In experiments on Hf (P63/mmc), the band gap is 0 eV (hcp, a metal, no gap). PBE+SOC predicts that α-Hf has a calculated energy gap of 0.00 eV.

HSE06@PBE gives SnSi₅C₆ (No. 156) (uniaxial [11̄00] strain of -2%) a calculated energy gap of 1.23 eV.

In experiments on MgZn2O3 (alloy, P63mc), the band gap is 3.99 eV (film, optical transmission). DFT (PBE) predicts that MgZn2O3 (Imm2) (+2% biaxial strain in the (001) plane) has a calculated energy gap of 1.42 eV.

hybrid DFT (HSE06) predicts that WHfS4 (P-6m2) (+1.6% biaxial strain in the (0001) plane, other dimensions held) (remark: doubtful: the step to a band edge, which was taken from another method's bands, may not hold here) has a calculated energy gap of 0.00 eV.

hybrid DFT (HSE06) gives W₃MoSe₄Te₄ (No. 25) (uniaxial [001] strain of -3%) a calculated energy gap of 1.13 eV.

hybrid DFT (HSE06) gives CdZnGe₄O₁₀ (No. 38) ((001) biaxial strain, ε = -0.8%) a calculated energy gap of 2.73 eV.

RPBE gives PtPd₂NiGe₄ (No. 6) (under biaxial strain of -2.25% in the (001) plane, other dimensions fixed) a calculated energy gap of 0.00 eV.

HSE06@PBE gives BaSrZr₂O₆ (No. 225) (8 GPa) a calculated energy gap of 5.24 eV.

In experiments on SnO (P4/nmm) at ambient pressure, the band gap is 0.7 eV (indirect, optical absorption). hybrid DFT (HSE06) predicts that SnO (Pmn21) (at 2 GPa) has a calculated energy gap of 1.98 eV.

rev-vdW-DF2 gives WMo₃S₈ (No. 44) (uniaxial strain ∥ [001]: -3%, transverse dimensions constant) a calculated energy gap of 0.88 eV.

As measured, unstrained C (diamond, Fd-3m) has a band gap of 5.5 eV (bulk). hybrid DFT (HSE06) predicts that C (No. 69) (uniaxial [100] strain of +1%) has a calculated energy gap of 0.00 eV.

In the lab, SnS2 (P-3m1) shows a band gap of 2.2 eV (298 K, direct). PBE+D3 gives SnS₂ (No. 227) a calculated energy gap of 1.02 eV.

PBE0@PBE predicts that HfZrO₄ (No. 7) has a calculated energy gap of 6.68 eV.

Experimentally, Al0.5In0.5N (alloy, wurtzite, P63mc) has an optical gap of 2.56 eV (film, sputtered on sapphire, degenerate n-type 10^20-10^21 cm-3, Burstein-Moss shifted). GW (G0W0@PBE) gives InAlN2 (P3m1) (at 3 GPa) a calculated energy gap of 1.80 eV.

Measurements on Cs3Sb2Cl9 (P321) at ambient pressure find an optical gap of 2.96 eV (powder, diffuse reflectance). revPBE+D3(BJ) predicts that trigonal Cs₃Sb₂Cl₉ (No. 150) (4 GPa) has a calculated energy gap of 1.91 eV.

r2SCAN+D3(BJ)-ATM gives Pt₃S₂Se₄ (No. 156) (under biaxial strain of +1.5% in the (0001) plane, other dimensions fixed) (remark: doubtful: it relaxed to a cell whose proportions differ from the given one's by over 8%) a calculated energy gap of 0.24 eV.